Simulation summary

* Ta$_2$AgAl$_5$ (No. 123): DFT-HSE06 calculated band gap 0.0 eV
* KRhF6 (R-3): DFT-r2SCAN net magnetic moment 0.2 μB/atom
* PbHg$_2$S$_3$ (No. 9): r2SCAN+SOC (remark: doubtful: it includes the strain energy of another functional's geometry) formation energy -0.3 eV/atom
* Ga$_5$P$_2$As$_3$ (No. 44): GFN1-xTB (tight binding) lowest optical phonon at the zone centre (negative if imaginary) 57.02 cm⁻¹
* delafossite ScCuO$_2$ (No. 166), uniaxial [1$\bar{1}$00] strain of -2.4%: rVV10 calculated band gap 2.2 eV; vs measured: unstrained ScCuO2 (3-layer polytype, R-3m): optical gap = 3.88 eV (powder, UV-vis absorption spectra)
* BaPt2As (I-42d), at 0.5 GPa: DFT-PBEsol (remark: without LO-TO splitting) highest zone-center phonon frequency 327 cm-1
* Sc3FeO (Pm-3m), -0.5% biaxial strain in the (111) plane: r2SCAN+rVV10 net magnetic moment 0.2 μB/atom
* Cr$_3$Ge (No. 221): DFT-HSE06 lowest optical phonon at the zone centre (negative if imaginary) 15.18 cm⁻¹
* HgS (No. 186): DFT-PBEsol (remark: without LO-TO splitting) highest zone-center phonon frequency 285 cm-1; vs measured: HgS (cinnabar, P3121): highest zone-centre phonon = 347.6 cm⁻¹ (powder, Raman spectroscopy)
* KIn$_2$TaSe$_4$ (No. 121): DFT-r2SCAN mean electron effective mass 1.06 m_e
* Mg$_7$Zn (No. 187): DFT-PBEsol phonon-limited resistivity at 300 K 8 μΩ cm
* Zn$_3$Se$_2$Te (No. 44), (001)-plane biaxial strain: +1.5%: DFT-r2SCAN static dielectric constant 10
* TiRhBi (F-43m): DFT-PBEsol volume 20 Å³/atom
* Sc$_5$FePo$_6$ (No. 162): WC (remark: not the ground state) density of states within about 0.4 eV of the Fermi level 0.866 states/eV per atom, spin polarisation near the Fermi level -21.94 %, largest spin moment on one atom 2.718 μB
* SrLa$_2$TiO$_6$ (No. 148): DFT-HSE06 calculated smallest direct gap 4.963 eV
* Ga$_3$B$_4$P$_7$ (No. 119), (100)-plane biaxial strain: -1%: DFT-HSE06 calculated smallest direct gap 0.924 eV, energy relative to the unstrained cell 2.980 meV/atom, mean in-plane stress, positive in tension -3.221 GPa